(111)-oriented diamond cubic Si surface, 6.3 Å film, hydrogen-capped
functional: r²SCAN
nucleus-to-nucleus film thickness excluding hydrogen atoms: 3.875 Å
minimum interatomic distance excluding H atoms: 2.351 Å

BaSrSi₂N₄ in Cmc2₁, orthorhombic
functional: PET-MAD-S 1.6 (machine-learned potential)
V/N: 15 Å3/atom

Hf₃Ge₃N₈ in R3, rhombohedral, point defect C_N (next to 3 Hf), 12.5% C
functional: PBE
lattice parameter along the a axis: 10.32 Å
c-axis lattice parameter: 6.340 Å
mean distance between the dopant and its 3 nearest neighbours: 2.069 Å
atomic volume change ΔΩ/Ω_0: 2.207 %

CoNiAl₂ in P4/mmm, tetragonal, point defect Pt_Co, 25% Pt
functional: r²SCAN
density of electronic states g(E) within roughly 0.4 eV on either side of the Fermi level: 0.332 states/eV per atom
degree of spin polarisation around E_F: 6.95 %
total spin moment per cell: 2.981 μ_B
maximum site-projected spin moment: 1.059 μ_B

AlInP₂ in P4̄m2, tetragonal
functional: GFN1-xTB (tight binding)
V/N: 24 Å3/atom

(100)-oriented Nb₂CO₂Se surface in P2₁, monoclinic, 5.4 Å film
functional: HSE06@PBE
conduction band minimum below the vacuum level: 3.6 eV

(110)-oriented CsCl-type TiZn surface, 10.9 Å film
functional: WC
remark: doubtful: it includes the strain energy of another functional's geometry
E_surf: 2.1 J m⁻²

rhombohedral In₂O₃
functional: HSE06@PBE
calculated band-gap energy: 2.7 eV
expt.: optical gap 3.7 eV (corundum (α))

(112̄0)-oriented NbVN₂ surface in P6̄m2, hexagonal, 4.3 Å film
functional: PET-MAD-S 1.6 (machine-learned potential)
E_surf: 3.2 J m⁻²

TiWGe2Si2 in C2, (100) surface, 4.2 Å film
functional: MACE-MPA-0 (machine-learned potential)
E_surf: 1.4 J m⁻²

BAs in P6₃/mmc, hexagonal, nanosheet, 2 layers
functional: rev-vdW-DF2
mean nearest-neighbour distance: 1.956 Å
thickness d from the bottommost to the topmost atom: 3.713 Å
average layer-to-layer distance: 3.711 Å

W5Mo in Cmmm, (010) surface, 9.0 Å film
functional: rSCAN
work function Φ: 4.9 eV

Co, thin (0001)-oriented layer, about 14 Å thick
functional: PBE
net spin moment: 1.7 μ_B/atom

InGaAsP in P3m1, trigonal
functional: r²SCAN+D4
calculated band-gap energy: 0.5 eV

CuSnO₂ in P4mm, tetragonal, nanosheet, 3 layers
functional: LDA
remark: doubtful
work function Φ: 5.5 eV

(101̄0)-oriented HfMoP surface in P6̄2m, hexagonal, 5.9 Å film
functional: PBEsol
mean nearest-neighbour distance: 2.533 Å
z_max − z_min of the slab's atomic positions: 4.432 Å
minimum atomic pair distance r_min: 2.398 Å

(100)-oriented Ga₃PSb₂ surface in Imm2, orthorhombic, 6.2 Å film
functional: PBEsol
calculated band-gap energy: 0.0 eV

zinc-blende AlAs
functional: GFN1-xTB (tight binding)
V/N: 22 Å3/atom
expt.: volume 22.67 Å³/atom (diffraction)

SnSi3C4 in P-43m
functional: r²SCAN
V/N: 12 Å3/atom

HfZrGe₂O₈ in Pm, monoclinic
functional: HSE06@PBE
calculated band-gap energy: 5.5 eV

InAlSb₂ in P3m1, trigonal, point defect Ge_Al, under -1% of biaxial strain in the (0001) plane, 1 in 9
functional: PBE
remark: doubtful
total spin moment per cell: 0.200 μ_B
maximum site-projected spin moment: 0.039 μ_B

Pb₂STe in R3̄m, rhombohedral, neutral point defect Vac_S, 28-atom cell, from the pure elements
functional: PET-MAD-S 1.6 (machine-learned potential)
formation enthalpy: 2.5 eV

(100)-oriented MnGaGe surface in P4/nmm, tetragonal, 3.9 Å film
functional: PBEsol
net spin moment: 1.1 μ_B/atom

ScInAlN₃ in P3̄m1, trigonal, point defect O_N (next to 6 In), 1 in 24
functional: PBE
substitutional energy: -2.5 eV

CSi₅ in P6̄m2, hexagonal, neutral point defect Vac_Si (site 4 of 5), 36-atom cell, C-rich
functional: LAK
remark: doubtful: it includes the strain energy of another functional's geometry
formation enthalpy: 3.0 eV

(010)-oriented Cu₃Al surface in P2₁/m, monoclinic, 5.4 Å film
functional: PBE+D3
work function Φ: 4.2 eV

rock-salt InP
functional: LDA (VWN)
density of electronic states g(E) within roughly 0.2 eV on either side of the Fermi level: 0.533 states/eV per atom
average v_F: 7.601 10⁵ m/s

(001)-oriented orthorhombic FeB₄ surface, 4.5 Å film
functional: LDA
remark: doubtful
calculated band-gap energy: 0.0 eV
expt.: bulk FeB4 (Pnnm): band gap 0 eV (a metal, no gap)

PtCu₄ in R3̄m, rhombohedral
functional: PET-OMat-S (machine-learned potential)
minimum optical phonon frequency ω_min at the Γ point (imaginary modes negative): 54.40 cm^-1

Al2PAs in R3m, (11-20) surface, 5.9 Å film
functional: revTPSS
conduction band minimum below the vacuum level: 5.2 eV

(001)-oriented Mo surface in Im3̄m, cubic, 15.8 Å film
functional: optB88-vdW
density of electronic states g(E) within roughly 0.2 eV on either side of the Fermi level: 0.832 states/eV per atom

Sc₃Al₂InN₆ in C2/m, monoclinic
functional: LDA
mass density: 5.219 g/cm^3
mean nearest-neighbour distance: 2.101 Å
lattice parameter along the a axis: 13.44 Å
length of lattice vector b: 3.093 Å
c-axis lattice parameter: 6.115 Å
conventional-cell β: 104.0 deg